Simulation summary

At the G0W0 from r2SCAN level, Mg3N2 (magnesium nitride) [No. 206] shows a one-shot GW gap E_g to which the spectrum is adjusted of 3.32 eV and a theoretical G0W0 band gap of 3.32 eV. In experiments on it, the band gap is 2.8 eV.